Simulation summary

compound & space group & theory & volume [Å³/atom] & lab value \\
\hline
O$_{3}$PbTi & Pbam, No. 55 & HSE & 12.2 & O3PbTi (P4mm): volume = 12.62 Å³/atom (298 K, diffraction) \\
AgLa$_{4}$ & I4/m, No. 87 & r²SCAN & 33.8 & - \\
Sr3Sn2O7 & Cmcm & r²SCAN+rVV10 & 14.1 & volume = 14.12 Å³/atom (diffraction) \\
As$_{3}$Mn$_{4}$Sb & P$\bar{6}$m2, No. 187 & r²SCAN+rVV10 & 18.1 & - \\